DFT results

| formula | space group | case | functional | mean atomic volume [Å³/atom] | measured |
|---|---|---|---|---|---|
| ThGe | P63/mmc | - | r²SCAN | 29 | ThGe (Fm-3m): volume = 27.63 Å³/atom (diffraction) |
| BaAg | Cmcm | - | GGA-PBEsol | 34 | BaAg (Pnma): volume = 35.86 Å³/atom (diffraction) |
| As2S3 | R-3m | - | vdW-DF-cx | 20 | As2S3 (P21/c): volume = 23.14 Å³/atom (diffraction) |
| Zr7RhInAl | P4mm | - | r²SCAN | 21 | - |
| Sr2ScInO4F2 | P21/c | - | r²SCAN | 14 | - |
| Ba2CaMoO6 | I4/m | - | r2SCAN+rVV10 | 15 | Ba2CaMoO6 (Fm-3m): volume = 14.71 Å³/atom (diffraction) |
| Na2TaNbO6 | R3 | - | r²SCAN | 13 | - |
| α-Hg | - | non-spin-polarized | r2SCAN+rVV10 | 25 | Hg (R-3m): volume = 23.35 Å³/atom (diffraction) |
| ordered In0.0625Ga0.9375N | I-43m | - | r²SCAN | 12 | - |
| BaSrBe4N4 | P4/mbm | - | r2SCAN+rVV10 | 13 | - |
| MnGa3O6 | P-1 | - | r²SCAN | 11 | - |
| Pb4ScNb3O13 | R3m | - | r²SCAN | 14 | - |
| BiBO3 | P213 | - | r²SCAN | 13 | BiBO3 (P21/c): volume = 13.07 Å³/atom (diffraction) |
| Gd3NTe3 | Cmce | - | r2SCAN+rVV10 | 27 | - |
| La5Ni2PtGa2Si3BrF | P3m1 | - | r2SCAN+rVV10 | 22 | - |
| HfNb2C3 | Immm | - | r²SCAN | 12 | - |